DFT results

BaGeS2 [Pm] | r²SCAN | average nearest-neighbor distance at the 3-coordinate Ge site: 2.436 Å
ordered Mg0.25Cd0.75S0.25Te0.75 [Pm, No. 6] | HSE | D_calc: 5.011 g/cm^3 | average nearest-neighbor distance ⟨dNN⟩: 2.674 Å | lattice constant a: 7.776 Å | b lattice parameter: 4.503 Å | unit cell dimension c: 7.781 Å | β angle of the conventional unit cell: 109.2 degrees
ordered ZnBr0.5Cl1.5 [Fmm2, No. 42] | rVV10 | V/N: 25.4 Å3/atom
ordered Cd0.8Mg0.2S0.2Te0.8 [R3m, No. 160] | N12 | ΔEf: -0.44 eV/atom
CsRbLi4Cl6 [C2/m, No. 12] | GGA-PBEsol | V/N: 23.1 Å3/atom
Nb3Ru [P4/mmm, No. 123] | WC | V/N: 16.4 Å3/atom
Ti2RuSi2 [C2/m, No. 12] | optB88-vdW (remark: doubtful: the average over energy may be far from the value at the Fermi level itself, and can even change the other way) | electronic DOS in a window of about ±0.4 eV centered on the Fermi energy: 0.761 states/eV per atom
CsRbThSrS4 [P2/m, No. 10] | B1WC | calculated minimum direct band gap: 3.251 eV
LaOBr [P4/nmm, No. 129] | M06-2X | calculated VBM–CBM gap: 8.02 eV [measured: band gap = 5.35 eV (powder, diffuse reflectance)]
LaZnPO [R-3m, No. 166], -4.5% [11-20] uniaxial strain | HSE | unit cell dimension c: 31.84 Å | D_calc: 5.758 g/cm^3 | average nearest-neighbor distance ⟨dNN⟩: 2.384 Å | distance from zinc to the closest atom in its first coordination shell: 2.392 Å | distance from zinc to the furthest atom in its first coordination sphere: 2.547 Å | average transverse strain: 1.230 %
BaPbBiTaO6 [Cm, No. 8] | r²SCAN | D_calc: 8.812 g/cm^3 | average nearest-neighbor distance ⟨dNN⟩: 2.122 Å | lattice constant a: 10.22 Å | b lattice parameter: 5.950 Å | unit cell dimension c: 6.239 Å | β angle of the conventional unit cell: 124.4 degrees
ZrTa2Rh9 [P-3m1], +2% uniaxial strain along [11-20] | r²SCAN | V/N: 14.8 Å3/atom